First-principles data

Crystal  Symmetry  Method  Remark  Formation energy per atom [eV/atom]  experiment
In2MgSr8  Immm, #71  PBEsol  -  -0.2  -
AlBa2  P-62m, #189  PBEsol  -  0.0  -
BaO4SrV  Cmcm, #63  PBEsol  -  -2.8  -
Ca2ScTaO6  Fm-3m  LDA  -  -3.4  -
Li8OS3  Pm-3m, #221  optB88-vdW  -  -1.6  -
InY8Zn2  C2/m, #12  r2SCAN  -  -0.3  -
BaPbHf2O6  Imm2  r2SCAN  -  -3.3  -
chalcopyrite zinc germanium arsenide  -  MACE-MPA-0 (machine-learned potential)  -  -0.2  formation enthalpy = -0.19 eV/atom
ordered Mg0.8Hg0.2Se0.2Te0.8  Imm2, #44  LDA  doubtful: it includes the strain energy of another functional's geometry  -0.7  -
AsBiSr  Cmcm, #63  r2SCAN+D3(BJ)+SOC  doubtful: it includes the strain energy of another functional's geometry  -0.8  -
Mo3PtS3SeTe4  R3m, #160  PET-MAD-S 1.6 (machine-learned potential)  -  -0.5  -
Y2IrNi  Amm2  r2SCAN  -  -0.7  -
SrCoSi  P4/nmm  HSE06  doubtful: it includes the strain energy of another functional's geometry  -0.3  -
potassium germyl  P2_1/m, #11  HSE06  -  -0.1  -
ordered Ag3In0.5Al0.5  R-3, #148  r2SCAN  -  0.0  -
AsLi2Se4Tl  I-42m, #121  LDA  -  -0.6  -
KTaO3  Pm-3m  SevenNet-l3i5+D3(BJ) (machine-learned potential)  -  -2.7  formation enthalpy = -1408 kJ/mol, or -2.919 eV/atom (perovskite, powder, calorimetry)
CdLi2Se4Si  I-42m, #121  PET-OMAD-S (machine-learned potential)  -  -0.8  -
Al4As2In6NP7  Pm, #6  r2SCAN  -  -0.4  -
Ag8Au2BiSb3Sn2  Fmm2, #42  rMS-RPBEl  doubtful: it includes the strain energy of another functional's geometry  0.0  -
Au3BaIn9Sr2  Fmm2, #42  PET-OMAD-S (machine-learned potential)  -  -0.5  -
CoFeNi3  Cmcm, #63  PBEsol  -  0.0  -
La3ScN2O3  Cm  r2SCAN  -  -2.7  -
GeK2MgSe4  I-42m, #121  r2SCAN  -  -1.1  -